DFT results

Calculations on HfCa6Se8 (Fm-3m) with AK13 yield an electron effective mass of 1.02 m_0.

With TM, we obtain for the (010) surface of SrH2PbO2Br2 (Cm) (6.0 Å film) an EA of 2.05 eV.

With DFT (PBEsol), we obtain for N-site P in antiperovskite InSc3N (substituted fraction x = 1/8) a density of states N(E) averaged over approximately E_F ± 0.4 eV of 0.469 states/eV per atom.

With mTASK, we obtain for a SnMgNa2Se4(100) slab (I-4) (t_film = 17.2 Å) an EA of 3.43 eV.

With HSEsol, we obtain for an ordered SrS0.8Se0.2(100) slab (C2/m) (t_film = 6.1 Å) an IP of 4.03 eV.

With DFT (PBEsol), we obtain for the (001) surface of Ca2LaSbO6 (P21/c) (8.2 Å film) (remark: doubtful: the cells may differ in a second way, such as a distortion that only some of them made, so their differences needn't come from the stated change) a surface formation energy of 1.12 J/m^2.

With OFR2, we obtain for hexagonal MgB2 a calculated energy gap of 0.00 eV. Measurements on it find a band gap of 0 eV (a metal, no gap).

Calculations on a NiSrSi(110) slab (P2_13) (t_film = 8.8 Å) with DFT (r2SCAN) yield an average nearest-neighbor distance of 2.438 angstrom, a z_max − z_min of the slab's atomic positions of 8.368 angstrom and a smallest interatomic separation of 2.184 angstrom.

With hybrid DFT (HSE06), we obtain for N-site O in CrBa3N3 (P6_3/m) (substituted fraction x = 1/12) a substitution energy E_sub of -2.91 eV.

With DFT (PBEsol), we obtain for an InTlF3(100) slab (I4/mmm) (t_film = 6.5 Å) a surface formation energy of 0.30 J/m^2.

Calculations on a neutral vacancy on the Zn sublattice (8-fold site) in Zn9Pt2Sc3 (C2/m) (relative to the pure elements, supercell of 28 atoms) with DFT (r2SCAN) yield a formation enthalpy of 0.96 eV.

With DFT (PBEsol), we obtain for the (001) surface of TiSe2 (Fd-3m) (7.5 Å film) a surface formation energy of 0.47 J/m^2.

With hybrid DFT (HSE06), we obtain for neutral N in an interstitial position in calcite-type TiBO3 (40-atom simulation cell) a density of states N(E) averaged over approximately E_F ± 0.4 eV of 0.082 states/eV per atom, a near-E_F spin polarization of 46.81 %, a net spin magnetisation per cell of 5 μ_B and a largest atomic spin magnetic moment of 0.778 μ_B.

With DFT (LDA), we obtain for Zn8Te3Se5 (Cm) an electron effective mass of 0.16 m_0.

With DFT (r2SCAN), we obtain for a CsO4Br(001) slab (I4_1/amd) (t_film = 14.8 Å) a surface formation energy of 0.11 J/m^2.

With MS-PBEl, we obtain for an AgY2Se(001) slab (Cmcm) (t_film = 6.2 Å) (remark: doubtful: it includes the strain energy of another functional's geometry) a surface formation energy of 0.98 J/m^2.